DFT results

Formula & Symmetry & Case & Functional & Remark & Result & expt. \\
\hline
Sr$_2$ZnPAs & Cmc2$_1$ & P = 4 GPa & PET-MAD-S 1.6 (machine-learned potential) & - & volume 24.3 Å3/atom & - \\
ordered Hg$_{0.6}$Zn$_{0.4}$S & I$\bar{4}$m2 & uniaxial strain ∥ [001]: +0.5% & r2SCAN & - & effective mass of electrons 0.08 m₀ & - \\
LiNbPt$_2$ & P4/mmm & (001)-plane biaxial strain: -1% & r2SCAN & - & volume 14.4 Å3/atom & - \\
NaF$_5$ & I4$_1$/amd & P = 5 GPa & PBEsol & - & computed VBM–CBM gap 1.06 eV & - \\
AsSb & P21/m & - & HSE06+D3(BJ) & doubtful: it includes the strain energy of another functional's geometry & formation energy per atom 0.15 eV/atom & - \\
Ag$_4$SrCS & P$\bar{6}$m2 & - & MACE-MPA-0 (machine-learned potential) & - & formation energy per atom 0.47 eV/atom & - \\
Ba$_2$ZnS$_3$ & Pnma & (001)-plane biaxial strain: +0.8% & HSE06 & - & volume 27.2 Å3/atom & unstrained Ba2ZnS3 (Pnma): volume 26.74 Å³/atom (diffraction) \\
CuPtCo$_2$O$_4$ & P2/c & P = 4 GPa & r2SCAN & - & volume 9.9 Å3/atom & - \\
ordered Hf$_{0.5}$Zr$_{0.5}$SSe & Cm & - & r2SCAN+rVV10 & - & computed VBM–CBM gap 0.93 eV & - \\
YMnNiP$_2$ & I$\bar{4}$m2 & - & PBEsol & - & near-Fermi-level density of states (DOS, window half-width ≈ 0.2 eV) 0.752 states/eV per atom & - \\
ZrGeO$_4$ & R$\bar{3}$m & - & r2SCAN & - & computed smallest valence-to-conduction band gap at the same k-point 2.342 eV & - \\
CsCl-type SnTe & - & P = 4 GPa & HSE06 & - & volume 26.4 Å3/atom & SnTe (Fm-3m) at ambient pressure: volume 31.45 Å³/atom (diffraction) \\